First-principles data

eta-AuSn₄ (Ccce) by LDA => V/N 24.6 Å³/atom; vs lab value: AuSn4 (Aea2): volume = 24.84 Å³/atom (diffraction)
rhombohedral Bi₂Se₃, at 6 GPa by r²SCAN+rVV10 => V/N 26.0 Å³/atom; vs lab value: Bi2Se3 (R-3m) at ambient pressure: volume = 28.38 Å³/atom (diffraction)
In₂Ga₃AlAs₆ (Cm) by GGA-PBEsol => V/N 24.5 Å³/atom
Hf₂Nb₂VN₅ (I4/mmm) by PET-OMat-S (machine-learned potential) => V/N 11.0 Å³/atom
Au₄In₇Bi (Amm2), +1.6% biaxial strain in the (100) plane by RPBE => V/N 26.9 Å³/atom
GaAl₂P₃ (I-4m2), -1% biaxial strain in the (100) plane by rSCAN => V/N 20.2 Å³/atom
PtCuNi (F-43m) by PET-OMat-S (machine-learned potential) => V/N 14.8 Å³/atom
Ru2GeSi (P21), +0.75% uniaxial strain along [010] by GGA-PBE => V/N 14.0 Å³/atom
Ca3VO4F (I4/mcm) by PBE+U => V/N 13.2 Å³/atom
PbSiS3 (R3c), -2% uniaxial strain along [0001] by WC => V/N 26.3 Å³/atom
GeTiCSn (Pmm2), -1% biaxial strain in the (001) plane by GGA-PBE => V/N 19.5 Å³/atom
TaAs₂ (I4/mmm) by r²SCAN+rVV10 => V/N 16.6 Å³/atom